{"compound": "layered MoLiO2", "space_group": "R-3m", "system": "P = 6 GPa", "method": "revTPSS", "average volume per atom [A^3/atom]": 8.7}
{"compound": "BSiPN4", "space_group": "R3", "method": "MS0", "average electron effective mass [m₀]": 1.61}
{"compound": "Ge2S3", "space_group": "R-3", "system": "+1% uniaxial strain parallel to [0001]", "method": "DFT-HSE06", "computed minimum direct band gap [eV]": 1.089}
{"compound": "Ag2Au2CaBa", "space_group": "P-3m1", "method": "DFT-PBEsol", "remark": "without LO-TO splitting", "maximum zone-center phonon frequency (no LO-TO splitting) [cm-1]": 180}
{"compound": "SrCa3S4", "space_group": "P4/mmm", "method": "BEEF-vdW", "computed electronic band gap [eV]": 2.63}
{"compound": "Lu5N4", "space_group": "R-3m", "method": "r²SCAN+D3(BJ)", "computed electronic band gap [eV]": 0.00}
{"compound": "Cu2GeTe3", "space_group": "Imm2", "system": "(010)-plane biaxial strain: +2%", "method": "PET-MAD-S 1.6 (machine-learned potential)", "lowest optical-branch frequency at the BZ center (negative for an imaginary mode) [cm-1]": 51.08}
{"compound": "AgBaGe3", "space_group": "I4mm", "method": "DFT (LDA)", "ΔE_f [eV atom⁻¹]": -0.43}
{"compound": "TiTaCoAl5", "space_group": "P4/mmm", "system": "on the lattice of TiTaNbAl5", "method": "AM05", "DOS within ~0.2 eV of E_F [states/eV per atom]": 0.818, "spin polarization near the Fermi level [%]": -9.26, "highest spin magnetic moment among all atomic sites [μB]": 1.325}
{"compound": "RuIr2Ba", "space_group": "R3m", "method": "DFT-r2SCAN", "remark": "without LO-TO splitting", "maximum zone-center phonon frequency (no LO-TO splitting) [cm-1]": 180}
{"compound": "SnBa2I6", "space_group": "C2/m", "system": "at the lattice parameters of Sr2SnI6", "method": "DFT-HSE06", "computed minimum direct band gap [eV]": 3.153}
{"compound": "FeB", "space_group": "P-6m2", "system": "(11-20)-plane biaxial strain: +0.75%", "method": "DFT-PBEsol", "lowest optical-branch frequency at the BZ center (negative for an imaginary mode) [cm-1]": 569.5}
{"compound": "L10 PtNi", "space_group": "P4/mmm", "method": "vdW-DF-C09", "DOS within ~0.4 eV of E_F [states/eV per atom]": 1.535, "spin polarization near the Fermi level [%]": -36.16, "highest spin magnetic moment among all atomic sites [μB]": 0.718, "experiment": "Ni0.5Pt0.5 (alloy, Fm-3m): ordered moment = 0.28 μB (for Ni, magnetic diffuse neutron scattering)"}
{"compound": "B4N2PAs", "space_group": "P3m1", "method": "DFT-r2SCAN", "average volume per atom [A^3/atom]": 9.3}
{"compound": "Cu2NiRh", "space_group": "Fm-3m", "system": "at the lattice parameters of RhNiZn2", "method": "DFT-r2SCAN", "magnetic moment per atom [μB/atom]": 0.35}
{"compound": "Mn4S3Te", "space_group": "Cm", "method": "rVV10", "remark": "not the ground state", "magnetic moment per atom [μB/atom]": 2.45}